First-principles data

When Cr$_{2}$CN in P$\bar{6}$m2, No. 187 (uniaxial [0001] strain of -4.5%) is calculated with RPBE, the density of states within about 0.2 eV of the Fermi level is 0.466 states/eV per atom.
When Hf$_{3}$TiO$_{8}$ in I$\bar{4}$2m, No. 121 is calculated with SevenNet-l3i5 (machine-learned potential), the lowest optical phonon at the zone centre (negative if imaginary) is 32.76 cm⁻¹.
We ran MACE-MPA-0 (machine-learned potential) on RbScFeN$_{2}$ in P$\bar{4}$m2, No. 115 (remark: not the ground state) and found that its lowest optical phonon at the zone centre (negative if imaginary) is 39.23 cm⁻¹.
When ScZnAlO$_{4}$ in R3m, No. 160 is calculated with DFT (PBEsol), the computed smallest direct gap is 3.190 eV.
When LN-type ZnSnO$_{3}$ is calculated with HSE06@PBE, the computed smallest direct gap is 3.133 eV. Measurements on it find a band gap of 3.4 eV.
We ran r2SCAN+rVV10 on W$_{2}$Mo$_{2}$SeTe$_{7}$ in Pm, No. 6 and found that its volume is 25.5 Å³/atom.
When TaNSe in P2$_{1}$/c, No. 14 (uniaxial [010] strain of +1.6%) is calculated with r2SCAN meta-GGA, the volume is 14.7 Å³/atom.
When zinc-blende InAs in F$\bar{4}$3m, No. 216 (+2.4% equibiaxial strain in (111), other strain components zero) is calculated with GFN1-xTB (tight binding) (remark: without LO-TO splitting), the highest zone-center phonon frequency is 212 cm-1. In the lab, unstrained InAs (F-43m) shows a highest zone-centre phonon of 216.3 cm⁻¹ (Raman line scan).
We ran r2SCAN+rVV10 on GeSb$_{2}$S$_{4}$ in R3m, No. 160 (uniaxial [0001] strain of +1%) and found that its volume is 23.5 Å³/atom.
We ran revPBE on CdPbSi$_{2}$O$_{7}$ in C2, No. 5 and found that its computed smallest direct gap is 0.885 eV.
We ran DFT (PBEsol) on Cs$_{2}$LiLuCl$_{6}$ in Fm$\bar{3}$m, No. 225 and found that its computed smallest direct gap is 5.219 eV.
When WReS$_{3}$Se in P3m1, No. 156 is calculated with PBE+D3(BJ), the density of states within about 0.2 eV of the Fermi level is 0.484 states/eV per atom, the spin polarisation near the Fermi level is 15.91 % and the largest spin moment on one atom is 0.386 μB.
When RuGeO4 in Cmmm is calculated with DFT (PBEsol), the density of states within about 0.2 eV of the Fermi level is 0.567 states/eV per atom.
When InScN$_{2}$ in P$\bar{4}$m2, No. 115 ((001) biaxial strain, ε = -1%) is calculated with revPBE, the computed smallest direct gap is 2.052 eV.
We ran PET-OMat-S (machine-learned potential) on Ga4PAs3 in Amm2 (+3% biaxial strain in the (001) plane) and found that its volume is 23.8 Å³/atom.
We ran PBE+U on Sr$_{2}$VSO$_{6}$ in P$\bar{1}$, No. 2 and found that its formation energy is -2.32 eV/atom.
When FeSe in P4/nmm, No. 129 is calculated with rev-vdW-DF2 (remark: doubtful), the formation energy is -0.28 eV/atom. Measurements on it find a formation enthalpy of -75.3 kJ/mol (298 K).
When α-AgF$_{2}$ in Pbca, No. 61 is calculated with optB88-vdW (remark: doubtful: the cell may not be fully relaxed), the volume is 14.1 Å³/atom. Experiment gives it a volume of 13.59 Å³/atom (diffraction).
When cubic InN ((111) biaxial strain, ε = +2%) is calculated with GFN1-xTB (tight binding), the volume is 17.8 Å³/atom. In experiments on unstrained InN (P63mc), the volume is 15.39 Å³/atom (diffraction).
We ran HSE06 hybrid DFT on Ge3 S1 Se1 Te1 in P3m1 and found that its computed band gap is 0.65 eV.
We ran DFT (PBE) on CuAu-ordered Ga2AsSb in P-4m2 (on the lattice of Ga2PSb) and found that its bulk modulus is 68 GPa.
We ran PET-MAD-S 1.6 (machine-learned potential) on Mg$_{3}$S$_{2}$Se in P$\bar{3}$m1, No. 164 ((11$\bar{2}$0) biaxial strain, ε = -1%) and found that its volume is 18.3 Å³/atom.
When Ta$_{4}$Co$_{6}$RhCu in Cm, No. 8 (at p = 4.5 GPa) is calculated with DFT (PBEsol), the longest distance from Ta to its first shell of neighbours is 2.940 Å and the change in volume is -1.648 %.
When GaAlAsSb in R3m, No. 160 (uniaxial [0001] strain of +0.5%) is calculated with DFT (PBE), the energy relative to the unstrained cell is 0.202 meV/atom and the uniaxial stress, positive in tension is 0.517 GPa.
We ran DFT (PBEsol) on Ga5P4Sb in I-4 and found that its computed smallest direct gap is 1.353 eV.
When CdHgZn$_{3}$S$_{5}$ in R3m, No. 160 is calculated with DFT (PBEsol), the formation energy is -0.61 eV/atom.
We ran DFT (PBEsol) on LiZn$_{5}$O$_{3}$F$_{5}$ in R3m, No. 160 (remark: doubtful) and found that its hole mass (harmonic mean over directions) is 1.394 m_e.
We ran GFN1-xTB (tight binding) on WMo$_{2}$S$_{4}$Se$_{2}$ in P3m1, No. 156 (remark: doubtful: it relaxed to a cell whose proportions differ from the given one's by over 8%) and found that its volume is 17.9 Å³/atom.
When SiGe$_{3}$ in P3m1, No. 156 ((0001) biaxial strain, ε = -1.5%) is calculated with r2SCAN meta-GGA, the energy relative to the unstrained cell is 6.400 meV/atom and the mean in-plane stress, positive in tension is -3.192 GPa.
We ran DFT-LDA on Ti$_{3}$MoS$_{2}$Se$_{6}$ in P3m1, No. 156 (in the W$_{3}$MoS$_{2}$Se$_{6}$ lattice) and found that its density of states within about 0.4 eV of the Fermi level is 0.438 states/eV per atom.
We ran DFT (PBEsol) on PbF$_{2}$ in P4$_{2}$/mnm, No. 136 (at p = 2.5 GPa) (remark: doubtful) and found that its lowest optical phonon at the zone centre (negative if imaginary) is -43.15 cm⁻¹.
We ran WC on Fe$_{3}$Ni$_{2}$ in C2/m, No. 12 and found that its net magnetic moment is 1.73 μB/atom. In the lab, Fe0.6Ni0.4 (alloy, Fm-3m) shows a saturation moment per atom of 1.78 μB (magnetisation).